First-principles data

- In4PAs2Sb (R3m): DFT-LDA formation energy -0.14 eV atom⁻¹
- GeS2 (Pna21): DFT-LDA cell volume per atom 21.6 Å³ per atom; vs measured: GeS2 (I-42d): volume 22.88 Å³/atom (diffraction)
- Au₃InAl₂ (P4/mmm): DFT (PBEsol) formation energy -0.24 eV atom⁻¹
- LiAgGa₂S₄ (I4̄2m), (001) plane strained biaxially by -1.2%: DFT (r2SCAN) strain energy 1.701 meV per atom, ⟨σ_∥⟩ (tension positive) -1.128 GPa
- ordered In₀.₃₇₅Ga₀.₃₇₅Al₀.₂₅As (R3m): DFT (PBEsol) computed bandgap energy 0.00 eV
- SrLaZn₂Si₂ (P3̄m1): hybrid DFT (HSE06) computed bandgap energy 0.00 eV
- ScTi (P3̄m1), (4,4) superlattice: DFT (PBEsol) computed bandgap energy 0.00 eV
- Cs₂Mg₂Si₂O₇ (P3̄1m): DFT (r2SCAN) (remark: doubtful) orientationally averaged effective hole mass (harmonic average) 1.149 mₑ
- HfNb₂ (Cmmm): DFT (r2SCAN) density of states N(E) averaged over approximately E_F ± 0.2 eV 1.248 states/eV per atom
- WTaSi₂ (P6̄m2): PET-OMAD-S (machine-learned potential) C44 190.5 GPa, ν_VRH 0.349
- LuZrPd₂Sb₂ (P3̄m1): DFT (r2SCAN) lowest zone-centre optic mode frequency (negative when imaginary) -66.73 1/cm
- Rb2AgIrCl6 (I4/m): DFT (r2SCAN) (remark: doubtful) orientationally averaged effective hole mass (harmonic average) 2.437 mₑ